compound; space group; method; result; measured
Cr2SbAsO6; R3; HSE06 hybrid DFT; computed energy gap 4.03 eV; -
CaO₆Sr₂Te; Fm-3m; r2SCAN meta-GGA; cell volume per atom 14.0 Å³ per atom; CaO6Sr2Te (P21/c): volume = 13.91 Å³/atom (diffraction)
Be₂CrF₂O₄; P31m; r2SCAN+rVV10; computed energy gap 2.05 eV; -
BeF₆MnRb₂; Fm-3m; HSE06 hybrid DFT; computed energy gap 6.72 eV; -